Computed values

formula	symmetry	case	functional	remark	result	expt.
PtCu₂Al₂	Cm	-	DFT (LDA)	doubtful: it includes the strain energy of another functional's geometry	E_form -0.5 eV/atom	-
V₄AuC₂P	P6̄m2	-	DFT-r2SCAN	-	E_form -0.6 eV/atom	-
Sc3In2GaN6	P3m1	-	PET-OMat-S (machine-learned potential)	without LO-TO splitting	highest Γ-point phonon frequency 635 1/cm	-
ZnTe	F-43m	-1.2% uniaxial strain along [110]	Stillinger-Weber (force field)	-	mean atomic volume 28 A^3/atom	unstrained ZnTe (F-43m): volume = 28.22 Å³/atom (diffraction)
CsKCd₂SPo₂	Cm	+3.6% isotropic strain within the (001) plane	DFT-r2SCAN	without LO-TO splitting	highest Γ-point phonon frequency 291 1/cm	-
NiAs-type ScTe	P63/mmc	-2% uniaxial strain along [1-100]	DFT-r2SCAN	-	lattice parameter c 6.990 Å; mass density 5.638 g/cm^3; average nearest-neighbor distance ⟨dNN⟩ 2.934 Å; shortest Sc nearest-neighbour distance 2.934 Å; maximum first-shell bond length around scandium 2.946 Å; average transverse strain 0.550 %	unstrained ScTe (NiAs type, P63/mmc): a = 4.12, c = 6.748 Å; unstrained ScTe (hexagonal, P63/mmc): density = 5.65 g/cm³ (298 K)
Sr₂InO₄	I4/mmm	-	DFT-PBEsol	-	elastic tensor component C33 203.2 GPa; elastic tensor component C44 32.96 GPa; Poisson's ratio (Voigt–Reuss–Hill average) 0.309; longitudinal sound velocity vl (polycrystalline) 5.321 km/s; transverse wave speed cT in a polycrystalline solid 2.796 km/s; Debye temperature from elastic constants 375.9 K	-
polar orthorhombic ZrO₂	-	-	DFT-PBEsol	without LO-TO splitting	highest Γ-point phonon frequency 711 1/cm	ZrO2 (monoclinic, P21/c): highest zone-centre phonon = 753 cm⁻¹ (powder, Raman spectroscopy)
Pb₅SSe₄	R3m	in the unit cell of Hg₅SSe₄	PET-OMat-S (machine-learned potential)	without LO-TO splitting	highest Γ-point phonon frequency 232 1/cm	-
MgZn₃Te₄	Pmm2	-	DFT-r2SCAN	-	E_form -0.7 eV/atom	-
Li₇P	Fm3̄m	-	PET-MAD-S 1.6 (machine-learned potential)	-	lowest ω_opt(Γ) (< 0 if imaginary) 88.96 1/cm	-
SrCaAl₂	Amm2	-	mBEEF	doubtful: it relaxed to a cell whose proportions differ from the given one's by over 8%	E_form -0.2 eV/atom	-
CsLiCl₂	P4/nmm	-	HSE06@PBE	-	calculated bandgap 6.5 eV	-
HfTiGe₄	Amm2	+2.4% isotropic strain within the (001) plane	PBEsol+DMFT	-	calculated bandgap 0.0 eV	-
ZrRuAg₂	I4/mmm	-	SevenNet-l3i5 (machine-learned potential)	-	E_form 0.0 eV/atom	-
Hf₂TaNbGe₂	P4̄m2	-	optB86b-vdW	-	E_form -0.6 eV/atom	-
LiTlZrF₆	P312	+3% biaxial strain in (0001), no Poisson relaxation	DFT (LDA)	-	calculated minimum direct band gap 5.589 eV	-
Y₃Ga₂InN₆	C2/m	-	r2SCAN0	-	calculated bandgap 2.2 eV	-
L10 NiFe	P4/mmm	+1.5% uniaxial strain along [100]	r2SCAN+SOC	-	density of states within about 0.2 eV of the Fermi energy 0.655 states/eV per atom; largest atomic spin magnetic moment 2.941 μB; maximum absolute local orbital moment 0.048 μB	unstrained Fe0.5Ni0.5 (alloy, Fm-3m): ordered moment = 2.6 μB (for Fe, neutron diffraction and magnetometry)
La4Zn3Ga	R-3m	-	DFT-HSE06	-	calculated bandgap 0.0 eV	-
AlCu	P6/mmm	-	WC	-	density of states within about 0.2 eV of the Fermi energy 0.309 states/eV per atom	-
InNbF₆	Fm3̄m	-	N12	without LO-TO splitting	highest Γ-point phonon frequency 656 1/cm	-
Sc2ZrN3	Immm	-	DFT-r2SCAN	-	density of states within about 0.2 eV of the Fermi energy 0.187 states/eV per atom	-
LuHBr₂	P6₃/mmc	-	r2SCAN+D3(BJ)	-	bulk elastic modulus 31 GPa	-
Sr₂AlNbO₆	Fm3̄m	-	r2SCAN+D3(BJ)-ATM	-	lowest ω_opt(Γ) (< 0 if imaginary) 41.46 1/cm; ε∞ (isotropic average) 4.238; directionally averaged long-wavelength refractive index 2.059; signed birefringence (nε − nω) 0.000	-
Mo₂SnC	P6̄m2	-	DFT-HSE06	-	calculated bandgap 0.0 eV	-
Sr₃BeN₂O	P4/mmm	-	r2SCANh	-	mean atomic volume 17 A^3/atom	-
IrRhZnAl	F-43m	-1.6% biaxial strain in the (110) plane	DFT-HSE06	without LO-TO splitting	highest Γ-point phonon frequency 342 1/cm	-
TiIrNiZn	I4̄m2	-	DFT-r2SCAN	-	mass density 11.38 g/cm^3; average nearest-neighbor distance ⟨dNN⟩ 2.609 Å; a-axis length 3.944 Å; lattice parameter c 6.834 Å; mean distance d_avg of the 12 nearest atoms from the Ti site 2.669 Å	-
Ba₂TiTaO₆	Fm3̄m	-	r2SCAN+rVV10	-	mean atomic volume 13 A^3/atom	-
Ge₅Si₃	R3m	-	GFN1-xTB (tight binding)	-	lowest ω_opt(Γ) (< 0 if imaginary) 48.58 1/cm	-
NaCaInF6	P3	-	DFT-r2SCAN	-	mean atomic volume 12 A^3/atom	-